Simulation summary

formula & symmetry & method & calculated GLLB-SC band gap [eV] & measured \\
\hline
orthorhombic SrCuScS$_{3}$ (strontium copper scandium sulfide) & Cmcm, No. 63 & GLLB-SC & 2.33 & band gap 2.24 eV (powder, diffuse reflectance) \\